Computed values

At the DFT-r2SCAN level, TlCu4S3 in P4/mmm shows an E_form of -0.32 eV atom⁻¹.

At the DFT-PBE level, eta-AuSn4 in Ccce shows an E_form of -0.07 eV atom⁻¹. Experiment gives AuSn4 (η, Aea2) a formation enthalpy of -38.7 kJ/mol, or -0.0802 eV/atom (273 K).

At the revPBE level, Pb2TiZrO6 in Amm2 (remark: doubtful: it includes the strain energy of another functional's geometry) shows an E_form of -2.29 eV atom⁻¹.

According to DFT-PBEsol, ZrSe2 in P42/nmc has an E_form of -1.10 eV atom⁻¹.

According to MACE-MPA-0 (machine-learned potential), SnSi4C5 in I-4 has an E_form of -0.03 eV atom⁻¹.

According to DFT-r2SCAN, Ir3Ge7-type Mo3Sb7 has an E_form of 0.00 eV atom⁻¹.

According to PW91, InGa7N8 in P3m1 (remark: doubtful: it includes the strain energy of another functional's geometry) has an E_form of -0.49 eV atom⁻¹.

According to rev-vdW-DF2, W2Sn2SeTe7 in P3m1 has an E_form of -0.02 eV atom⁻¹.

According to DFT-PBE, LaYV2O6 in P-3m1 (in the ferromagnetic phase) (remark: doubtful: it includes the strain energy of another functional's geometry) has an E_form of -2.77 eV atom⁻¹.

At the LAK level, MoPt2-type VPt2 (remark: doubtful: it includes the strain energy of another functional's geometry) shows an E_form of -0.58 eV atom⁻¹. As measured, it has a formation enthalpy of -111.6 kJ/mol (direct synthesis calorimetry at 1473 K).

At the PBE+D3(BJ) level, Pd3Y2AlI2 in I-4m2 shows an E_form of -0.92 eV atom⁻¹.

According to DFT-PBE, HfCoSi4 in Amm2 (remark: doubtful: it includes the strain energy of another functional's geometry) has an E_form of -0.23 eV atom⁻¹.

According to DFT-PBEsol, Sc2GeSiO7 in Cm has an E_form of -2.92 eV atom⁻¹.

At the DFT-PBE level, PrCo10Pb3C in Fmm2 shows an E_form of 0.17 eV atom⁻¹.

At the DFT-PBEsol level, Zn2PdAl in F-43m shows an E_form of -0.34 eV atom⁻¹.

At the DFT-PBEsol level, Ge4SSe2Te in Pm (remark: doubtful: it includes the strain energy of another functional's geometry) shows an E_form of -0.20 eV atom⁻¹.

According to DFT-PBE, In2NP in Cm (remark: doubtful: it includes the strain energy of another functional's geometry) has an E_form of 0.09 eV atom⁻¹.

At the DFT-PBE level, CdHgZn2S4 in P3m1 shows an E_form of -0.59 eV atom⁻¹.

According to PET-OMAD-S (machine-learned potential), Pd2BiSb in P-6m2 has an E_form of -0.38 eV atom⁻¹.

According to PBE+D3(BJ), Sb4O4SeTe in C2/m has an E_form of -0.87 eV atom⁻¹.

At the DFT (LDA) level, Ni2In3 in P-3m1 (remark: doubtful: it includes the strain energy of another functional's geometry) shows an E_form of -0.13 eV atom⁻¹. In experiments on it, the formation enthalpy is -104 kJ/mol (at 298 K).

At the DFT (LDA) level, WSiO4 in P-421m shows an E_form of -2.52 eV atom⁻¹.

According to SCAN, TaTiN2 in P4/mmm (remark: doubtful: it includes the strain energy of another functional's geometry) has an E_form of -1.47 eV atom⁻¹.

According to DFT-r2SCAN, Fe2PtPd in Pmmm (remark: doubtful: it includes the strain energy of another functional's geometry) has an E_form of -0.23 eV atom⁻¹.